{"formula": "C40 tantalum disilicide", "xc": "SCAN", "electronic DOS in a window of about ±0.2 eV centered on the Fermi energy [states/eV per atom]": 0.338}
{"formula": "beta-lithium orthophosphate", "case": "-2% strain applied along the [100] axis", "observed": "unstrained Li3PO4 (Pmn21): highest zone-centre phonon = 1093 cm⁻¹ (powder, infrared absorption)", "xc": "PBEsol", "remark": "without LO-TO splitting", "top zone-centre optical mode [cm⁻¹]": 1024}
{"formula": "orthorhombic GaZnNO", "sg": "Pca2₁", "xc": "AK13", "remark": "doubtful", "reflectance (589 nm) [%]": 13.69, "imaginary part of the refractive index at 589 nm": 0.002}
{"formula": "trigonal Ni₂PtFe₃", "sg": "P3m1", "xc": "HSE06", "remark": "doubtful: it includes the strain energy of another functional's geometry", "E_form [eV/atom]": -0.03}
{"formula": "tetragonal vanadium hemicarbide", "sg": "I4/mcm", "case": "in the unit cell of V₂B", "xc": "LDA", "electronic DOS in a window of about ±0.2 eV centered on the Fermi energy [states/eV per atom]": 0.566}
{"formula": "monoclinic PdHf₂Si₂", "sg": "C2/m", "xc": "PBEsol", "bulk modulus [GPa]": 173}
{"formula": "orthorhombic InAuNi", "sg": "Imma", "case": "+0.8% strain applied along the [010] axis", "xc": "r2SCAN", "longest Au–X distance (X = first-shell neighbor) [Å]": 3.349, "mean transverse normal strain [%]": -0.274}
{"formula": "cubic BiIrS", "sg": "P2₁3", "case": "-3.6% strain along [001], no Poisson relaxation", "xc": "r2SCAN", "remark": "doubtful", "orientationally averaged effective hole mass (harmonic average) [mₑ]": 0.406}
{"formula": "tetragonal Al₄NiPtRu₂", "sg": "P4mm", "xc": "TM", "cell volume per atom [A^3/atom]": 13.1}
{"formula": "YScCu2O4", "sg": "P-3m1", "case": "-3.6% biaxial strain in the (0001) plane", "xc": "mBJ", "remark": "doubtful", "orientationally averaged effective hole mass (harmonic average) [mₑ]": 2.838}
{"formula": "tetragonal CaNa₂SiSe₄", "sg": "I4̄2m", "xc": "WC", "cell volume per atom [A^3/atom]": 26.1}
{"formula": "tetragonal Hg₂PoTe", "sg": "P4/mmm", "case": "+2% strain applied along the [110] axis", "xc": "r2SCAN", "mean transverse normal strain [%]": -0.505}